Fe2HgZn4 in P2/m by PBE → average volume per atom 15.4 Å^3/atom
La2FeAlO6 in C2/m by PBEsol → average volume per atom 11.4 Å^3/atom
ScTaN2F2 in P-4m2 by PBE → average volume per atom 11.6 Å^3/atom
TiCo6Ge3Si3 in P6mm by PBEsol → average volume per atom 11.9 Å^3/atom
Ni by PBE → average volume per atom 10.9 Å^3/atom [experimental value: volume = 10.94 Å³/atom (293 K, diffraction)]
2H-CuGaO2 in P63/mmc by revPBE → average volume per atom 11.7 Å^3/atom [experimental value: CuGaO2 (R-3m): volume = 11.32 Å³/atom (diffraction)]
MgCdPCl in Pmm2 by PBE → average volume per atom 27.2 Å^3/atom
Cd4MnSe5 in R3m, at 2 GPa by PBEsol → average volume per atom 26.5 Å^3/atom
ZrGe3O8 in Immm by rigid-ion Morse (force field) → average volume per atom 10.3 Å^3/atom
ordered Cd0.75Hg0.25S in P3m1, -2% axial strain in the [11-20] direction by Stillinger-Weber (force field) → average volume per atom 24.7 Å^3/atom
ordered Ge0.1Si0.9 in R3m, +2% axial strain in the [1-100] direction by PBE → average volume per atom 21.0 Å^3/atom
Hf4PtCd in C2/m by PBE → average volume per atom 20.7 Å^3/atom
ordered Ge0.6Si0.4 in R3m, -2.4% (0001) biaxial strain by Tersoff (force field) → average volume per atom 20.8 Å^3/atom
Ga3PAs2 in Pmm2, +1% (100) biaxial strain by PBEsol → average volume per atom 22.1 Å^3/atom
ordered PbTi0.5Hf0.5O3 in Amm2 by PBEsol (remark: doubtful) → average volume per atom 13.2 Å^3/atom
AgNa3O2 in R-3m by PBE+U+D3(BJ) → average volume per atom 19.4 Å^3/atom [experimental value: AgNa3O2 (Ibam): volume = 14.74 Å³/atom (diffraction)]
Hf2Mo2N3 in R3m by PBEsol → average volume per atom 12.0 Å^3/atom
L10 FePd in P4/mmm by r2SCAN → average volume per atom 13.7 Å^3/atom
ordered Sc0.625In0.25Ga0.125N in Cm, +0.75% axial strain in the [100] direction by PBEsol → average volume per atom 11.4 Å^3/atom
Co3Ni4Cu in P4mm, +1% axial strain in the [100] direction by EAM (force field) → average volume per atom 11.1 Å^3/atom
In2NSb in P3m1 by optB88-vdW → average volume per atom 25.6 Å^3/atom
Ag2In in P63/mmc, 6 GPa by PET-OMat-S (machine-learned potential) → average volume per atom 18.4 Å^3/atom
ordered Ba0.5Sr0.5TiO3 in Pmm2 by vdW-DF-cx → average volume per atom 12.3 Å^3/atom
ordered PbS0.2Se0.8 in Immm, +2.4% axial strain in the [001] direction by r2SCAN → average volume per atom 29.2 Å^3/atom